Calculated properties

Task: estimate the DFT-PBEsol result for CoCuAl2 (Pmc21).
Answer: theoretical bandgap energy 0.00 eV

Task: estimate the DFT-r2SCAN result for trigonal Cd₂MgO₃ (P-3m1) (-1.5% biaxial strain parallel to (0001)).
Answer: volume per atom 11.7 A^3/atom

Measurements on unstrained V2O5 (layered bulk V2O5, Pmmn) find an optical gap of 2.35 eV (optical measurement from earlier literature).
Task: estimate the PBE0 result for orthorhombic vanadia (Pmmn) (biaxially strained by +1% in the (001) plane, cell otherwise fixed).
Answer: theoretical bandgap energy 4.12 eV

Q: What does M08-SO give for YOBr (R-3m)?
A: The theoretical bandgap energy is 6.63 eV.

In experiments on BaSbO3 (breathing-distorted cubic perovskite, Fm-3m), the smallest direct gap is 2.54 eV (powder, 300 K, diffuse reflectance spectroscopy).
Q: What does SCAN give for BaSbO3 (R-3)?
A: The theoretical Eg (direct) is 2.189 eV.

Task: estimate the DFT-PBEsol result for monoclinic ordered K₀.₄Na₀.₆H (C2/m).
Answer: lowest ω_opt(Γ) (< 0 if imaginary) 82.72 cm^-1, ⟨ε∞⟩ 3.062 and isotropically averaged refractive index n(λ → ∞) 1.750

Q: What does DFT-PBEsol give for orthorhombic ZrHfCN (Pmn2₁)?
A: The volume per atom is 12.6 A^3/atom.

Task: estimate the DFT-r2SCAN result for cubic GaCuPdIr (F-43m).
Answer: formation energy from the elements -0.33 eV/atom

Q: What does optPBE-vdW give for Al2GeTe (I-42d) (remark: without LO-TO splitting)?
A: The highest Γ-point phonon frequency is 370 cm^-1.

Q: What does DFT-PBEsol give for hexagonal rubidium cadmium chloride (P6₃/mmc)?
A: The effective mass of electrons is 0.39 mₑ.

Q: What does DFT-HSE06 give for rhombohedral ordered Sn₀.₆Si₀.₂Ge₀.₂ (R3m)?
A: The theoretical bandgap energy is 0.00 eV.

Q: What does DFT-PBEsol give for SnGe3S2Se2 (R3m) (-1.5% biaxial strain in the (0001) plane)?
A: The volume per atom is 21.4 A^3/atom.